DFT results

| compound | space group | case | method | result | measured |
|---|---|---|---|---|---|
| CdCoBr4 | - | two-dimensional (2D) nanosheet, -2% biaxial strain in its plane | PBE | net magnetic moment μ 0.50 μB/atom | - |
| LuNi5 | P6/mmm | - | revTPSS | computed band gap 0.00 eV | - |
| MnO | R-3m | -1.5% biaxial strain in the (0001) plane | PBEsol | cell volume per atom 10.3 A^3/atom | unstrained MnO (Fm-3m): volume = 10.97 Å³/atom (diffraction) |
| Li3NO4 | Pnma | - | HSE06@PBE | computed band gap 7.48 eV | - |